First-principles data

Compound  Symmetry  Case  lab value  Method  Remark  Result
Mn₂CoAl  F4̄3m, No. 216  -0.75% biaxial strain in the (110) plane  -  N12  doubtful  maximum site-projected spin moment 2.089 Bohr magnetons; energy difference ΔE with respect to the unstrained lattice 1.872 meV per atom; mean in-plane stress (negative in compression) -3.431 GPa
Mn₃Sn₂S₂  R3̄m, No. 166  -  -  DFT (PBEsol)  -  maximum site-projected spin moment 1.738 Bohr magnetons
GdAuOSe  P4/nmm, No. 129  -  -  PBEsol+SOC  -  maximum site-projected spin moment 6.724 Bohr magnetons; largest orbital moment magnitude on any atom 0.024 Bohr magnetons
CaCuO2  Pmmn  -  CaCuO2 (P4/mmm): ordered moment 0.51 μB (for Cu)  revTPSS  -  maximum site-projected spin moment 0.599 Bohr magnetons
Nb₂MoReTe₈  P3m1, No. 156  -  -  MS0  -  maximum site-projected spin moment 0.505 Bohr magnetons
SrCo₃V₄O₁₂  Im3̄, No. 204  on the lattice of CaCo3V4O12  -  DFT (PBEsol)  -  maximum site-projected spin moment 1.355 Bohr magnetons
NaHoO2  R-3m  -  -  HSE06 hybrid DFT  -  maximum site-projected spin moment 3.956 Bohr magnetons
U₂N₂Se  P3̄m1, No. 164  -  ordered moment 2.2 μB (for U, 4.2 K)  HSE03  -  maximum site-projected spin moment 1.972 Bohr magnetons
Rh2O3(II)-type Fe₂O₃  -  -2.25% biaxial strain in the (100) plane, other dimensions held  unstrained Fe2O3 (α, corundum, R-3c): ordered moment 5 μB (for Fe, approximate, neutron diffraction)  HSE06 hybrid DFT  -  maximum site-projected spin moment 4.257 Bohr magnetons
VPtSe₃Te  Cm, No. 8  +3% biaxial strain in the (100) plane, other dimensions held  -  r2SCAN+D3(BJ)  -  maximum site-projected spin moment 1.428 Bohr magnetons; energy difference ΔE with respect to the unstrained lattice 18.86 meV per atom; mean in-plane stress (negative in compression) 4.255 GPa
CaMnO₂  Pmmn, No. 59  at 2 GPa  -  PBEsol+SOC  -  maximum site-projected spin moment 4.425 Bohr magnetons; largest orbital moment magnitude on any atom 0.001 Bohr magnetons
CdLa₂MnO₆  R3, No. 146  R3 order with 57% unlike pairs  -  r2SCAN+rVV10  -  maximum site-projected spin moment 2.648 Bohr magnetons
CsCrSb₂S₇  C2, No. 5  spins 120° spiral  -  DFT-LDA  -  maximum site-projected spin moment 2.716 Bohr magnetons; energy relative to the ferromagnetically initialized state 0.457 meV per Cr atom
NiTa₂O₆  P4₂/mnm, No. 136  -  ordered moment 1.6 μB (for Ni, 1.5 K, neutron powder diffraction)  r2SCAN+rVV10  -  maximum site-projected spin moment 1.677 Bohr magnetons
RbCrS₂O₈  P3̄, No. 147  +3.6% shear strain between [0001] and [1-100]  -  r2SCAN meta-GGA  -  maximum site-projected spin moment 2.842 Bohr magnetons; energy difference ΔE with respect to the unstrained lattice 1.449 meV per atom; tangential stress 0.907 GPa
Fe  Fm-3m  -  Fe (fcc, Fm-3m): ordered moment 0.7 μB (for Fe, metastable fcc phase)  rMS-RPBEl  doubtful  maximum site-projected spin moment 2.708 Bohr magnetons
BaCrS₂  P4/nmm, No. 129  spins parallel  -  PBEsol+SOC  -  maximum site-projected spin moment 3.365 Bohr magnetons; largest orbital moment magnitude on any atom 0.013 Bohr magnetons
CoSnF₆  I4/m, No. 87  spins alternating (110) planes  -  HSE06 hybrid DFT  -  maximum site-projected spin moment 2.730 Bohr magnetons
CrAlF₆  P4/mmm, No. 123  spins up-up-down  -  PBEsol+U  -  maximum site-projected spin moment 2.925 Bohr magnetons
NiNb₂O₆  P4₂/mnm, No. 136  -  -  HSE06 hybrid DFT  -  maximum site-projected spin moment 1.752 Bohr magnetons
NdPd2Sn2  I4/mmm  -3% uniaxial strain along [100]  -  HLE17  -  maximum site-projected spin moment 3.486 Bohr magnetons
Cs₂NaVClF₅  I4mm, No. 107  spins alternating (110) planes  -  HSEsol  -  maximum site-projected spin moment 1.863 Bohr magnetons
MgMn4S3Se2  R3m  on the lattice of MgCd4S3Se2  -  DFT-LDA  -  maximum site-projected spin moment 4.747 Bohr magnetons
Hf₃Pt₂FeAl₃  P6̄2m, No. 189  -  -  r2SCAN+SOC  -  maximum site-projected spin moment 1.525 Bohr magnetons; largest orbital moment magnitude on any atom 0.050 Bohr magnetons